Crystal & Space group & Case & Theory & Remark & V/N [A^3/atom] & experimental value \\
\hline
Au4Ge3 & R-3m, No. 166 & - & PBE+D3 & doubtful: it relaxed to a cell whose proportions differ from the given one's by over 8% & 19.3 & - \\
InI & Cmcm & +0.8% uniaxial strain along [010] & GGA-PBEsol & - & 34.8 & unstrained InI (Cmcm): volume 37.35 Å³/atom (diffraction) \\
SrCaF4 & R-3m & -1.5% biaxial strain in the (0001) plane & GGA-PBE & - & 15.1 & - \\
KScTi2O6 & Amm2, No. 38 & 10 GPa & PET-MAD-S 1.6 (machine-learned potential) & - & 11.0 & - \\
ErNbC2 & R-3m, No. 166 & - & GGA-PBEsol & - & 12.5 & - \\
Ba2HfPbO6 & P4/mmm, No. 123 & uniaxial strain ε = +1.2% along [001] & GGA-PBE & - & 15.7 & - \\
CuAu-I ordered Ga0.5In0.5As & P-4m2, No. 115 & (001) biaxial strain, ε = +0.5% & LDA & - & 25.0 & - \\
Au2Ge2Te5 & P-3m1, No. 164 & - & PET-OMat-S (machine-learned potential) & - & 26.1 & - \\
GePb5C5Sn & Cm, No. 8 & (001) biaxial strain, ε = +2% & GGA-PBEsol & - & 20.4 & - \\
hcp Fe & P63/mmc & +1.5% uniaxial strain along [11-20] & EAM (force field) & - & 11.7 & unstrained Fe (Im-3m): volume 11.73 Å³/atom (diffraction) \\
LiBiH6 & R-3, No. 148 & - & AM05 & - & 10.6 & - \\
Sn3Se2Te4 & P3m1, No. 156 & - & PBE+D3(BJ) & - & 28.2 & - \\
ScGaN2 & C2/m & - & LDA & - & 10.1 & - \\
4H-germanium & - & (0001) biaxial strain, ε = +3% & PET-OMat-S (machine-learned potential) & - & 25.2 & unstrained Ge (Fd-3m): volume 22.63 Å³/atom (diffraction) \\
Ba2ZrTiO6 & Amm2 & - & CHGNet 0.3.0 (machine-learned potential) & - & 14.6 & - \\
indium monotelluride (InTe) & C2/m, No. 12 & - & PET-OMAD-S+D3(BJ) (machine-learned potential) & - & 27.8 & InTe (Fm-3m): volume 29.22 Å³/atom (diffraction) \\